## Sr-substituted polar orthorhombic Hf0.5Zr0.5O2 with Sr on 3.12% of cation sites and 1.56% of the O sites vacant to compensate it, (111) layer biaxially strained by -2%, one Zr16Hf15SrO63 quasirandom cell, no configurational averaging
r²SCAN results
remark: not checked against measurements
⟨ε^S⟩, static relative permittivity: 22.8
out-of-plane static dielectric constant at fixed strain: 24.6
orientationally averaged ε_∞: 4.83
clamped static relative permittivity along a (long axis): 19.7
low-frequency dielectric constant along [010], clamped cell: 23.7
static dielectric constant along the polar c axis at fixed strain: 25.1

## the aqueous cleavage of the Ge-Ge bond of GeH2(GeH3)-GeH3 (a cluster model of germanium) by NH3, 3 further explicit waters, etchant at 1 mol/L, direct path with no adduct
B3LYP-D4/C-PCM results
remark: this method missed its lab check; ωB97M-V's barriers for Ge and SiGe are far above those from measured etch rates
free energy difference at 25 °C between the two points that fix the ωB97M-V barrier (upper minus lower): 158.0 kJ mol⁻¹

## gas-phase reaction (CH3)3CNH2 → CH3C(CH3)CH3 + NH2
ωB97M-V//PBE0-D3(BJ) results
remark: not checked against measurements
enthalpy change for the reaction at 298 K: 356.2 kJ mol⁻¹

## amorphous oxide with a metal composition of In:Ga:Zn = 5:1:3, In atom (bonded to 5 O; to 6 O without the defect; 2.31 Å from the defect) at an O vacancy (charge +2; the missing O was bonded to 3 In and 1 Ga; nearest metals In at 2.3 Å, In at 2.3 Å, Ga at 2.5 Å, In at 2.6 Å and In at 3.4 Å)
r²SCAN results
remark: such values missed their lab check, which had only other elements; a learned potential made the glass
¹¹⁵In quadrupolar coupling constant C_Q: 115 MHz
electric field gradient asymmetry parameter: 0.89

## indium gallium zinc oxide (ZnInGaO4) in R3m, rhombohedral, Fe substituting for Ga (Fe_Ga), ordered model, q = 0, 5 unpaired e⁻, defect density 1e20 cm⁻³, orientational average
r2SCAN + T-matrix and Boltzmann transport results
remark: this method missed its lab check; leaves out scattering by the defect's spin or reorientation; the real, disordered material conducts heat much less well
lattice thermal conductivity at 300 K with defect scattering from the mass difference only: 24.7 W m-1 K-1
κ_lat at 300 K with the defect modeled as a pure force-constant perturbation: 24.6 W m-1 K-1

## zirconium nitride (ZrN) in Fm-3m, cubic, vacancy-mediated Si diffusion, replacing nitrogen, with a nitrogen-site vacancy as its partner
RPBE on r2SCAN geometries results
remark: not checked against measurements; activation energies built on it missed their lab check
migration barrier in all three dimensions: 3.21 eV
energy of the highest solute–vacancy exchange transition state above the lowest-energy solute–vacancy pair: 3.21 eV

## cubic Y2O3 in Ia-3, interstitial P
HSE06 results
closest phosphorus–oxygen distance, charge state +5: 1.54 Å
closest phosphorus–oxygen distance, charge state +3: 1.61 Å
closest phosphorus–oxygen distance, charge state +1: 1.65 Å
closest phosphorus–oxygen distance, charge state -1: 1.68 Å
closest phosphorus–yttrium distance, charge state -3: 2.47 Å

## free-standing (100) slab of tetragonal (P42/nmc) ZrO2 with 8 cation layers, 3.6 x 3.6 x 5.2 Å reference cell for hkl, uncovered surfaces
r2SCAN+rVV10 results
remark: not checked against measurements; the film left that phase as it relaxed, and what it became depends on the search
mean bond length in cation plane 1 from each surface, averaged over both sides: 2.114 Å
mean bond length in cation plane 2 from each surface, averaged over both sides: 2.142 Å
mean bond length in cation plane 3 from each surface, averaged over both sides: 2.122 Å
mean bond length in cation plane 4 from each surface, averaged over both sides: 2.132 Å

## amorphous InZnO_x (In/Zn = 2/1), Zn atom (neighbours O at 2.04, 2.04, 2.06, 2.25 and 2.30 Å; nearest metal In at 3.01 Å; 2.76 Å from the defect) at interstitial H (charge +1; as a hydroxyl; nearest metals Zn at 2.4 Å, In at 2.7 Å, In at 2.7 Å, Zn at 2.8 Å and In at 2.9 Å)
r²SCAN results
remark: such values missed their lab check; a learned potential made the glass; includes a lasting rearrangement of the glass; the sign means little, as η is near 1
C_Q (e²qQ/h) of ⁶⁷Zn: 20.1 MHz
electric field gradient asymmetry parameter: 0.93

## non-crystalline Al2O3 with 7.2 surface OH groups per square nanometer, reaction [C2H5S]* + Mo(CO)6 → [C2H5S]Mo(CO)5* + CO at a full inhibitor layer of ethanethiol (bound by EtSH + OH* → C2H5S* + H2O; 4.5 per nm²), less one molecule per cell,, cell footprint 1.11 nm², gas pressure set to 10 Pa
transition-state theory on ωB97M-V//r2SCAN+rVV10 results
remark: not checked against measurements; one patch of a glass that a learned potential made; the slab has a lower form; with estimated vibrations
k_B T² d ln k/dT for the reaction from the adsorbed state at 250 °C: 1.26 eV
log10 k_fwd (k_fwd in s⁻¹, adsorbed reactant) at 250 °C: 0.5
lg(k_rev/s⁻¹), T = 250 °C: 5.8
log10 of the reactive sticking coefficient at 250 °C: -9.8

## β-Si3N4(0001) with 6.0 F and 6.0 NH per nm², recoil ejection of NH from the surface, 12.06 eV of recoil energy imparted along the outward normal to the entire NH moiety, attached via 2 N–Si bonds with its N lying 1.32 Å beneath the topmost atom, 1.50 nm² simulation cell, 0 K, single run
r2SCAN molecular dynamics results
restoring force on the NH group at t = 65.06 fs: 0.28 eV/Å
restoring force on the NH group at t = 84.9 fs: 0.01 eV/Å
restoring force on the NH group at t = 105.01 fs: 0.02 eV/Å

## polar Pca2₁ Hf0.5Zr0.5O2 with anion-site N at 3.12% and charge-compensating O vacancies at 1.56% of the O sites, coherently strained (001) film, 0% biaxial, disorder represented by one Hf16Zr16O61N2 quasirandom cell, single ferroelectric domain, 1-axis long, 3-axis parallel to the fluorite-referenced polarization
r2SCAN+rVV10 results
remark: not checked against measurements
effective piezoelectric coefficient d33,f of a clamped film along the film normal: -2.88 pm/V

## θ-CuAl2 in I4/mcm
r2SCAN+rVV10//rev-vdW-DF2 results
formation energy per atom: -0.2 eV/atom
observed: formation enthalpy = -9.75 kcal/mol (298 K)

## polar o-phase (Pca21) Hf0.5Zr0.5O2 (100) film with 6 layers of metal ions and vacuum on both sides, polar axis c, Hf and Zr in alternate planes, 1×2 cell, bare, doped with 1 Ge for Hf per 51 Å² cell, dopants in the second cation layer at the face with the lower vacuum level before doping
r2SCAN on r2SCAN+rVV10 geometries results
remark: not checked against measurements
energy of solution of germanium from rutile GeO2, forming monoclinic HfO2: -0.112 eV per Ge
change in the vacuum-level step ΔE_vac due to doping (high-E_vac minus low-E_vac surface, labeled before doping): -0.06 eV

## an adlayer of atomic B on Mo(110), 1.12 nm² cell
rev-vdW-DF2 results
remark: lies above a mixture of thinner and denser layers in rev-vdW-DF2
work function for an areal density of 16.9 adsorbates per nm²: 5.41 eV
layer-averaged Bader charge of the adsorbates at a surface density of 16.9 nm⁻²: -0.30 e

## Pt(MeCp)Me3 adsorbed on fluorinated β-Ga2O3(010), with 2.9 terminal F and 8.7 bridging F per nm², coverage 0.73 × 10¹⁴ cm⁻², molecular state
ωB97M-V//r2SCAN+rVV10 results
remark: not checked against measurements; the surface is metastable, as it has a lower form; a bond of the surface opens
energy of adsorption, negative when adsorption is favorable: -1.33 eV

## monoclinic (P21/c) Hf0.5Zr0.5O2 with Gd on 12.5% of the cation sites and Ta on 12.5% of the cation sites, stress-free, one quasi-random Hf12Zr12Gd4Ta4O64 cell
r²SCAN results
remark: not checked against measurements
orientationally averaged ε_∞: 4.75

## tetragonal rutile tin dioxide, Si substituting for Sn (Si_Sn), minimum-energy configuration at every charge state
HSEsol results
remark: the supercell may bias an open shell's anisotropy; not checked against measurements
min eig(P_ij), elastic dipole tensor, q = +1, E_F − E_VBM = 0 (positive for expansion): -22.0 eV
intermediate principal value of the elastic dipole tensor (positive = expansive) for charge state +1, Fermi level at the VBM: -18.8 eV
maximum eigenvalue of the elastic dipole tensor P_ij for q = +1 and E_F = E_VBM (positive = expansive): -11.2 eV

## reaction Ir(EtCp)(chd)* → Ir(EtCp)* + chd* on Ir(111), chd: 1,3-cyclohexadiene
RPBE//rev-vdW-DF2 results
remark: the path may rise further; only an estimate, as no saddle converged; the reactant is unbound in this method, so this means little
E_a from the adsorbed reactant: 0.88 eV

## gas-phase ligand exchange Ni(CH2CHCH2)Cp + Al(CH3)3 → Ni(CH3)Cp + Al(CH2CHCH2)(CH3)2
collision-limit rate theory on ωB97M-V//ωB97X-D3(BJ) results
remark: not checked against measurements; no saddle was found, and the real rate may be far lower; needs a change of spin, so may be far slower
log10 of an upper bound on the reaction probability per collision (100 °C, triplet path, high-pressure limit): -11.4
log10 of an upper bound on the reaction probability per collision (200 °C, triplet path, high-pressure limit): -8.5
log10 of an upper bound on the reaction probability per collision (300 °C, triplet path, high-pressure limit): -6.6
log10 of an upper bound on the reaction probability per collision (400 °C, triplet path, high-pressure limit): -5.3

## bare Ru(0001), pentakis(dimethylamido)tantalum adsorbed on a full inhibitor layer of butanethiol (bound by BuSH → C4H9S* + ½ H2; 5.7 per nm²), 1.57 nm² cell
r2SCAN+rVV10 results
remark: not checked against measurements
molecular adsorption energy (negative if bound): -0.69 eV

## the Σ5 (210)[001] symmetric tilt grain boundary in rock-salt MgO
PBEsol results
remark: from thin grains and few k-points, so it can be tenths of an eV off
highest filled level measured from the bulk valence band maximum: 0.03 eV
lowest unoccupied level minus the bulk CBM: -1.02 eV

## gaseous Zn(NMe2)2⁻, doublet, anion of: bis(dimethylamido)zinc
ωB97X-D3(BJ) results
remark: the ion is at best metastable
r(Zn-N) (center to ligand): 1.937 Å
nitrogen–zinc–nitrogen angle: 116 degrees

## the transition state of the gas-phase silylation Zn(C2H5)2 + SiH2Cl2 → Zn(SiHCl2)(C2H5) + C2H6, singlet path
ωB97X-D3(BJ) results
absolute value of the imaginary frequency: 1421 1/cm
additional inter-reactant Zn–Cl bond distance: 2.51 Å
Mayer bond order (MBO) of the additional Zn–Cl bond linking the reactants: 0.37
additional inter-reactant Zn–H bond distance: 1.89 Å
Mayer bond order (MBO) of the additional Zn–H bond linking the reactants: 0.16
Hirshfeld fragment charge (first reactant): 0.19 e

## product complex of the gas-phase reaction Hf(CH3O)(MeCp)2(CH3) + HOSiH2OSiH2OH → Hf(OSiH2OSiH2OH)(MeCp)2(CH3) + CH3OH, singlet; second reactant: a molecular model of a pair of neighbouring silanols; surface modeled: silica
ωB97X-D3(BJ) results
molar entropy at 298 K and 1 bar referenced to the isolated reactants: -209.4 J/(mol K)
Hirshfeld fragment charge (first reactant): 0.27 e

## an isolated pair of neutral Y and Hf atoms, lowest electronic state found, head-on collision, by centre-of-mass energy
scalar-relativistic LDA results
remark: not checked against measurements; lacks spin-orbit coupling, which matters here
distance of closest approach at 1 eV: 1.889 Å
distance of closest approach at 3 eV: 1.807 Å
distance of closest approach at 10 eV: 1.644 Å
distance of closest approach at 30 eV: 1.434 Å
distance of closest approach at 100 eV: 1.168 Å

## reaction acac* → CH3C(CH)O* + CH3CO* on Al/Co-terminated CoAl(110), acac: acetylacetonate
RPBE//rev-vdW-DF2 results
remark: not checked against measurements
ΔE_rxn (species adsorbed separately): -0.33 eV

## calcium adatom on a (010)-oriented, Ca-terminated surface of CrB-structure CaSi, bulk-terminated, minimum-surface-energy termination
r²SCAN results
remark: this method missed its lab check on pure metals' adatoms; uses lower magnetic states in which it wasn't relaxed
activation energy for migration along [001]: 0.44 eV
activation energy for diffusion along [001] (formation + migration), stoichiometric crystal at 300 °C: 2.01 eV
migration barrier across [001]: 0.64 eV
diffusion activation energy Q = E_f + E_m across [001], stoichiometric crystal at 300 °C: 2.21 eV

## LiPdAl2 in Fm-3m, cubic
PBEsol results
a-axis length: 6.047 Å
observed: a = 6.046 Å (diffraction)

## the reaction Sc(CH3C(CH2)CH3)Br2* → ScBr2* + CH3C(CH2)CH3* on Al/Sc-terminated Al3Sc(111)
optB88-vdW//rev-vdW-DF2 results
remark: this method puts whole depositions too far uphill
ΔE_rxn (species adsorbed separately): 0.44 eV

## amorphous oxide with a metal composition of In:Ga:Zn = 3:1:2, O atom (bonded to 2 In and 1 Zn; to 3 In and 1 Zn without the defect; 3.42 Å from the defect) at interstitial H (charge -1; as a hydroxyl; nearest metals Ga at 2.5 Å, In at 2.8 Å, Zn at 2.8 Å, Zn at 3.2 Å and Ga at 3.3 Å)
r²SCAN results
remark: not checked against measurements; a learned potential made the glass; it may ionize in a larger cell; metals trap two of the electrons, and in HSE06 such forms are almost never as stable as charge +1; without the cell's charged background, about 0.2 eV higher per unit of positive charge; with the core hole its sign may differ
O 1s BE shift (initial state only) vs. mean O BE of the defect-free film: -0.88 eV
initial-state ΔBE(O 1s) vs. the same atom without the defect: -0.18 eV

## bare W(110), reaction Hf(OtBu)4 → C16H35HfO4* + H* (by C-H scission; Hf(OtBu)4 = tetrakis(tert-butoxo)hafnium) at a full inhibitor layer of trimethoxy(propyl)silane (bound by Si(nPr)(OMe)3 → SiC5H13O2* + CH2O* + ½ H2; 2.0 per nm²), less one molecule per cell,, 1.48 nm² cell, gas at 10 Pa
transition-state theory on rev-vdW-DF2//r2SCAN+rVV10 results
remark: not checked against measurements; the reference layer relaxed to a lower form; with estimated vibrations
k_B T² d ln k/dT for the reaction from the adsorbed state at 250 °C: 0.44 eV
log10 k_fwd (k_fwd in s⁻¹, adsorbed reactant) at 250 °C: 5.5
lg(k_rev/s⁻¹), T = 250 °C: 2.3
log10 of the reactive sticking coefficient at 250 °C: -6.0